Sr2YbNbO6 (P21/c): theory against experiment

Volume. Measurements give 13.83 Å³/atom (295 K, diffraction). Calculations give 13.74 Å³/atom with r2SCAN+D4, 13.83 Å³/atom with r2SCAN meta-GGA, 13.64 Å³/atom with DFT (PBEsol), 13.7 Å³/atom with r2SCAN+D3, 14.16 Å³/atom with DFT (PBE), 13.24 Å³/atom with DFT-LDA, 13.79 Å³/atom with HSE06 hybrid DFT, 14.58 Å³/atom with RPBE, 13.78 Å³/atom with PBE0, 13.43 Å³/atom with HSE06+D3, 13.87 Å³/atom with PBE+D3, 14.46 Å³/atom with revPBE, 13.65 Å³/atom with r2SCAN0 and 13.75 Å³/atom with r2SCANh.

Static dielectric constant. Experiment gives 31 (ceramic, microwave frequency). Calculations give 27.6 with HSE06+D3, 31.5 with PBE0, 33.5 with B3LYP and 31.8 with HSE06 hybrid DFT.